Simulation summary

[mBEEF] neptunyl fluoride [R-3m]: largest on-site spin moment = 1.082 Bohr magnetons
[WC] FeTeO3F [P2_1/c] (remark: not the ground state): largest on-site spin moment = 3.942 Bohr magnetons
[DSH] α-tellurium dioxide, Mo_Te defect, 12.5% Mo (remark: doubtful: differences from other cells or methods may come from unequal k-meshes, smearings or other settings): largest on-site spin moment = 1.258 Bohr magnetons
[PBEsol] vysotskite (PdS) [P42/m], Fe substituting for Pd (site 2 of 3), 1 in 16: largest on-site spin moment = 2.066 Bohr magnetons
[PBEsol] Ba3MgTa2O9 [P-3m1], Mo substituting for Ta, 1 in 6 (remark: doubtful: differences from other cells or methods may come from unequal k-meshes, smearings or other settings): largest on-site spin moment = 0.477 Bohr magnetons
[HSE06] Gd2ZrO5 [Cmcm], (001) surface, 16.3 Å film: largest on-site spin moment = 6.912 Bohr magnetons
[PBEsol] magnesium orthosilicate [P-3m1], Ta_Mg defect (site 1 of 2), 1 in 8 (remark: doubtful: two programs disagree under PBEsol): largest on-site spin moment = 1.463 Bohr magnetons
[PBEsol] 3R-LaCuO2, Cr_Cu defect, 1 in 8 (remark: doubtful: differences from other cells or methods may come from unequal k-meshes, smearings or other settings): largest on-site spin moment = 3.239 Bohr magnetons
[AM05] La2FeCoO6(11-20) surface [R-3], 8.2 Å film: largest on-site spin moment = 3.462 Bohr magnetons
[r²SCAN+rVV10] molybdenum oxytrichloride [P2_1/c]: largest on-site spin moment = 0.452 Bohr magnetons
[HSE06] GdCuO3 [Pnma]: largest on-site spin moment = 6.942 Bohr magnetons
[r2SCAN] TbVO4 [I41/amd]: largest on-site spin moment = 5.922 Bohr magnetons
[r2SCAN] V2TiO5(001) surface [Cmcm], 4.9 Å film (remark: doubtful: the result may have an error that comes from the set-up or the analysis): largest on-site spin moment = 1.430 Bohr magnetons
[PBEsol] KNaSmTaO5(100) surface [P4/nmm], 5.7 Å film: largest on-site spin moment = 4.897 Bohr magnetons
[HSE06] FeIr2Ni8 [C2/m], (001) surface, 10.9 Å film: largest on-site spin moment = 3.468 Bohr magnetons
[PBEsol] La2FeAlO6 [R-3] (remark: not the ground state): largest on-site spin moment = 3.879 Bohr magnetons
[vdW-DF] hexagonal perovskite Ba3LaRu2O9: largest on-site spin moment = 0.943 Bohr magnetons [experiment: ordered moment 1.4 μB (6-layer polytype, for Ru, 1.6 K, neutron powder diffraction)]
[HISS] CoRhF6 [R-3], (11-20) surface, 5.0 Å film: largest on-site spin moment = 3.193 Bohr magnetons
[SOGGA] CaCuW2O8 [P-1]: largest on-site spin moment = 0.591 Bohr magnetons
[HSE06] K3ReH6(110) surface [Fm-3m], 9.0 Å film: largest on-site spin moment = 0.590 Bohr magnetons
[r2SCAN] ScCrO4 [I41/amd], (110) surface, 9.5 Å film: largest on-site spin moment = 1.476 Bohr magnetons
[r²SCAN+rVV10] manganese antimonate [P-31m]: largest on-site spin moment = 4.487 Bohr magnetons [experiment: MnSb2O6 (P321): ordered moment 4.12 μB (for Mn, 6 K, neutron powder diffraction)]
[r²SCAN+rVV10] Ta2VO6(010) surface [C2/m], 3.7 Å film: largest on-site spin moment = 2.207 Bohr magnetons
[r2SCAN] Cs4RuO4(100) surface [I4/m], 4.3 Å film (remark: not the ground state): largest on-site spin moment = 1.123 Bohr magnetons